orthorhombic Li2CdSiO4 (C222_1), [001] axis strained uniaxially by +1% by MACE-MPA-0 (machine-learned potential) => strain energy 0.349 meV per atom, applied uniaxial stress (σ > 0 for tension) 0.910 GPa
wurtzite AlP (P6_3mc) by HSE06+D3(BJ) => theoretical smallest valence-to-conduction band gap at the same k-point 3.248 eV [experiment: AlP (F-43m): smallest direct gap 3.6 eV (298 K, at zone centre)]
HfPtSi2 (Pmmm), on the lattice of TiPtSi2 by PBEsol => electronic DOS in a window of about ±0.2 eV centered on the Fermi energy 0.436 states/eV per atom, ⟨vF⟩ 5.918 10⁵ m/s
hexagonal ZnS (P6_3/mmc) by PBE => relative energy vs. the R3m polymorph 338.1 meV per atom
ReSSe (P-6m2) by PBE+D3(BJ) => lowest q = 0 optical phonon frequency ν_opt (minus sign if imaginary) 29.60 cm-1
L10 PdZn (P4/mmm), [100] axis strained uniaxially by +1% by PBEsol => atomic volume 13.8 Å³/atom [experiment: unstrained PdZn (P4/mmm): volume 14.06 Å³/atom (diffraction)]
monoclinic Ge2Bi2Te5 (Cm), +2.25% [100] uniaxial strain, lateral dimensions fixed by LDA => theoretical band-gap energy 0.20 eV
monoclinic In7AlP6As2 (Pm) by RPBE => harmonic average of the effective mass of holes over crystal directions 0.169 m₀
monoclinic In2Ga3AlN6 (Cm) by GFN1-xTB (tight binding) => isotropic shear modulus μ (Hill approximation) 41.51 GPa, modulus of elasticity (Hill average) 108.1 GPa, ν_VRH 0.302, hardness (Vickers, empirical estimate) 6.268 GPa, isotropic aggregate VP 5.206 km/s, S-wave velocity of the polycrystalline material 2.774 km/s
hexagonal Y2O2S (P-3m1) by PBE => mass density 4.842 g/cm³, average nearest-neighbor distance ⟨dNN⟩ 2.394 Å, length of lattice vector a 3.804 Å, cell parameter along the c axis 6.619 Å, average distance from the Y site to its 4 nearest neighbors 2.278 Å [experiment: density 4.86 g/cm³, a = 3.784 Å (powder XRD)]
cubic Ni3MgO4 (Pm-3n) by r2SCAN => formation energy per atom -1.48 eV atom⁻¹
monoclinic SnGe2O6 (C2), (010) biaxial strain, ε = -2% by PBEsol => atomic volume 14.3 Å³/atom